First-principles data

| compound | space group | case | theory | enthalpy of formation [eV atom⁻¹] | measured |
|---|---|---|---|---|---|
| AuC12F23 | P1 | - | rev-vdW-DF2 | -1.1 | - |
| GaSiAsSe | R3m | - | r2SCAN | -0.4 | - |
| Mo25As19 | Cm | - | r2SCAN | -0.3 | - |
| ordered Ba0.5Sr0.5C2 | C2 | - | r2SCAN | -0.1 | - |
| V3Ni4 | I4/mmm | - | r2SCAN | -0.2 | - |
| SrBeGeO4 | Cc | - | r2SCAN | -2.6 | - |
| Mg3Be4Te7 | C2 | - | r2SCAN | -0.7 | - |
| CsNaLiSb | P-3m1 | - | r2SCAN+rVV10 | -0.6 | - |
| RhCu3H | C2/m | - | r2SCAN | 0.0 | - |
| CoWN2 | P63/mmc | - | r2SCAN | -0.4 | - |
| Sr2CrRuO8 | I-4m2 | - | r2SCAN | -2.2 | - |
| Li17Zn15N16 | Cmm2 | - | r2SCAN | -0.4 | - |
| Zr4Si5Se | Cmcm | - | r2SCAN | -0.9 | - |
| Bi2In3O8 | C2/m | - | r2SCAN | -1.5 | - |
| Cu12Co2Te13 | P1 | - | r2SCAN | 0.0 | - |
| Cd14GeTe16 | I-42m | - | r2SCAN+rVV10 | -0.5 | - |
| PtCu2Be8Zn | R3m | - | r2SCAN | -0.3 | - |
| GaSiAs | Cmc21 | - | r2SCAN+rVV10 | -0.2 | - |
| Ba16O15(O2) | I4/mmm | without spin polarization | r2SCAN | -2.7 | - |
| Li4MoFe8 | I4/m | - | r2SCAN | 0.3 | - |
| Ni2Pd6Au3ZnAl6 | Cm | - | r2SCAN | -0.6 | - |
| CaLaAlSiN4 | P21 | - | HSE06 | -1.4 | - |
| Ba3Sr2Sc4NbO13 | P4/mmm | - | PBEsol | -3.2 | - |
| zinc-blende CoO | F-43m | - | r2SCAN+U | -1.2 | CoO (Fm-3m): formation enthalpy = -237.9 kJ/mol |
| KNaThIn2Pb3 | Pmm2 | - | r2SCAN | -0.3 | - |
| LiCuCdGeS4 | I-4 | - | HSE06+D3 | -0.7 | - |
| Pb(CO3)2 | R-3 | - | r2SCAN | -1.2 | - |
| AlPO4 | Cmcm | - | r2SCAN | -2.8 | AlPO4 (P3221): formation enthalpy = -1734 kJ/mol (298.15 K, HF solution calorimetry of Juza et al.) |
| Ti16N17 | I4/m | - | r2SCAN+rVV10 | -2.0 | - |
| TlNd4Te3 | I4/mmm | - | r2SCAN+rVV10 | -1.5 | - |
| orthorhombic CaGe2O5 | - | - | HSE06 | -2.1 | - |
| MnSbSiO8 | C2221 | - | r2SCAN+rVV10 | -1.7 | - |